Simulation summary

| Compound | Symmetry | System | Functional | Remark | Result | experiment |
|---|---|---|---|---|---|---|
| rhombohedral ordered W$_{0.25}$Mo$_{0.75}$(0001) surface | R-3m | 4.5 Å film | DFT-PBEsol | - | E$_{vac}$ − E$_{F}$ 4.00 eV | - |
| A-type La$_{2}$O$_{3}$(0001) surface | - | 12.1 Å film | DFT (r2SCAN) | - | IP 5.74 eV | - |
| tetragonal La$_{3}$In$_{4}$Ge | I4/mcm | - | optB88-vdW | - | calculated E$_{g}$ 0.00 eV | - |
| tetragonal BaIn$_{4}$Si$_{3}$ | P4/mmm | v$_\text{In}^{0}$ defect, 32-atom cell, from the pure elements | PET-MAD-S 1.6 (machine-learned potential) | doubtful: it relaxed to a cell whose proportions differ from the given one's by over 8% | energy of formation -0.33 eV | - |
| trigonal AgCu$_{2}$ | P-3m1 | - | DFT (r2SCAN) | - | unit-cell edge length a 2.720 Å; unit-cell parameter c 6.378 Å | - |
| trigonal Zr$_{6}$FeTe$_{2}$ | P31m | Se$_\text{Te}$ defect, 1 in 6 | DFT (r2SCAN) | - | N(E) within ~0.4 eV of E$_{F}$ 0.778 states/eV per atom | - |
| monoclinic Hf$_{2}$Zr$_{4}$CN$_{5}$ | C2/m | - | PET-MAD-S 1.6 (machine-learned potential) | - | bulk modulus K 211 GPa | - |
| monoclinic ZrO$_{2}$ | - | - | PET-OMAD-S+D3(BJ) (machine-learned potential) | - | average volume per atom 11.3 A^3/atom | volume 11.88 Å³/atom (diffraction) |
| monoclinic ordered Mo$_{0.5}$W$_{0.5}$S$_{2}$ | C2/m | sheet, 1 layer | PBE+D3(BJ) | - | E$_{f}$ -0.89 eV atom⁻¹ | - |
| orthorhombic CaH$_{2}$(010) surface | - | 3.5 Å film | PBE0@PBE | - | calculated E$_{g}$ 5.32 eV | - |
| ordered In$_{0.5}$Ga$_{0.5}$Se | - | sheet | PBE+D3(BJ) | doubtful | electron affinity χ 4.05 eV | - |
| trigonal Sn$_{3}$N$_{4}$ | P31c | - | LAK | - | calculated largest energy gap near the Fermi level 1.029 eV; calculated electronic gap between occupied and empty levels 1.029 eV | Sn3N4 (γ, spinel, Fd-3m): band gap 1.55 eV |
| orthorhombic BeCo$_{2}$O$_{3}$ | Imm2 | v$_\text{Co}^{0}$ defect, 30-atom cell | DFT-PBE | doubtful: the moment doesn't fit the electron count, so bands are partly filled on this k-mesh | total magnetic moment per cell 3.341 μ_B; maximum local spin moment 2.436 μ_B | - |
| cubic MoNiSi(110) surface | F-43m | 9.9 Å film | AM05 | - | E$_{vac}$ − E$_{F}$ 4.45 eV | - |
| hexagonal In$_{2}$GaAlO$_{6}$ | P-6m2 | - | DFT (r2SCAN) | - | unit-cell edge length a 3.293 Å; unit-cell parameter c 11.97 Å | - |
| orthorhombic BPS$_{4}$ | I222 | under +2.4% of biaxial strain in the (001) plane | rev-vdW-DF2 | - | unit-cell edge length a 5.394 Å; b lattice parameter 5.733 Å | BPS4 (I222): a = 5.25, b = 5.6, c = 9.04 Å (diffraction, on the paper's own axes) |